How well do first-principles methods describe β-Nb3Br8?

### Band gap
| source | value | notes |
|---|---|---|
| HSE06 | 1.16 eV | calculated |
| LDA | 0.06 eV | calculated |
| r²SCAN0 | 2.17 eV | calculated |
| PBEsol | 0.07 eV | calculated |
| HSEsol | 0.16 eV | calculated |
| PBE0 | 1.91 eV | calculated |
| PBE | 0.30 eV | calculated |
| vdW-DF3-opt2 | 0.06 eV | calculated |
| BEEF-vdW | 0.37 eV | calculated |
| r²SCAN+D3 | 0.58 eV | calculated |
| vdW-DF-cx | 0.06 eV | calculated |
| LAK | 0.80 eV | calculated |
| r2SCAN | 0.60 eV | calculated |
| optB88-vdW | 0.06 eV | calculated |
| experiment | 0.37 eV | optical gap, layer-dimerized low-temperature phase, single crystal, FTIR transmission spectroscopy |

### Highest zone-center phonon (calculated without LO-TO splitting)
| source | value | notes |
|---|---|---|
| optB88-vdW | 297 cm⁻¹ | calculated |
| PBE | 295 cm⁻¹ | calculated |
| vdW-DF2 | 274 cm⁻¹ | calculated |
| PBEsol, harmonic, on the crystal relaxed again in that | 310 cm⁻¹ | calculated |
| LDA | 318 cm⁻¹ | calculated |
| vdW-DF3-opt2 | 305 cm⁻¹ | calculated |
| PBEsol | 310 cm⁻¹ | calculated |
| PET-OMat, harmonic, on a structure that the potential relaxed and DFT didn't | 291 cm⁻¹ | calculated |
| MS2 | 307 cm⁻¹ | calculated |
| LAK | 295 cm⁻¹ | calculated |
| r²SCAN+D4 | 306 cm⁻¹ | calculated |
| r²SCAN+rVV10 | 308 cm⁻¹ | calculated |
| r2SCAN | 303 cm⁻¹ | calculated |
| SCAN | 305 cm⁻¹ | calculated |
| experiment | 310 cm⁻¹ | 300 K, polarized Raman scattering |

### Density
| source | value | notes |
|---|---|---|
| r²SCAN+rVV10 | 5.38 g/cm³ | calculated |
| PBE+D3(BJ) | 5.508 g/cm³ | calculated |
| experiment | 5.404 g/cm³ | β, X-ray density |

### Lattice constant a
| source | value | notes |
|---|---|---|
| HSE06 | 7.101 Å | calculated |
| LDA | 6.953 Å | calculated |
| HSE06+D3 | 6.989 Å | calculated |
| r2SCAN | 7.132 Å | calculated |
| r²SCANh | 7.115 Å | calculated |
| optB86b-vdW | 7.077 Å | calculated |
| PBE0 | 7.1 Å | calculated |
| PBE | 7.161 Å | calculated |
| vdW-DF2 | 7.341 Å | calculated |
| BEEF-vdW | 7.209 Å | calculated |
| r²SCAN0 | 7.091 Å | calculated |
| revPBE+D3 | 7.03 Å | calculated |
| PBEsol | 7.027 Å | calculated |
| MS2 | 7.105 Å | calculated |
| experiment | 7.08 Å | β |

### Lattice constant c
| source | value | notes |
|---|---|---|
| PBE | 43.62 Å | calculated |
| r²SCAN+rVV10 | 39.1 Å | calculated |
| optB88-vdW | 39.03 Å | calculated |
| r2SCAN | 40.67 Å | calculated |
| rVV10 | 38.98 Å | calculated |
| vdW-DF3-opt2 | 38.57 Å | calculated |
| r²SCAN+D3 | 39.17 Å | calculated |
| HSE06+D3 | 38.2 Å | calculated |
| PBE+D3(BJ) | 38.53 Å | calculated |
| r²SCAN0 | 40.88 Å | calculated |
| LDA | 37.89 Å | calculated |
| PBEsol | 39.57 Å | calculated |
| HSE06 | 43.71 Å | calculated |
| PBE0 | 43.84 Å | calculated |
| experiment | 38.975 Å | β |

### Volume
| source | value | notes |
|---|---|---|
| BEEF-vdW | 28.27 Å³/atom | calculated |
| LDA | 24.04 Å³/atom | calculated |
| PBE0 | 29 Å³/atom | calculated |
| PBEsol | 25.64 Å³/atom | calculated |
| HSE06 | 28.92 Å³/atom | calculated |
| PBE+D3 | 25.24 Å³/atom | calculated |
| MS2 | 27.38 Å³/atom | calculated |
| LAK | 27.49 Å³/atom | calculated |
| r²SCAN+rVV10 | 25.77 Å³/atom | calculated |
| PBE | 29.36 Å³/atom | calculated |
| rev-vdW-DF2 | 25.55 Å³/atom | calculated |
| HSE06+D3 | 24.49 Å³/atom | calculated |
| r2SCAN | 27.15 Å³/atom | calculated |
| revPBE+D3 | 24.58 Å³/atom | calculated |
| experiment | 25.64 Å³/atom | diffraction |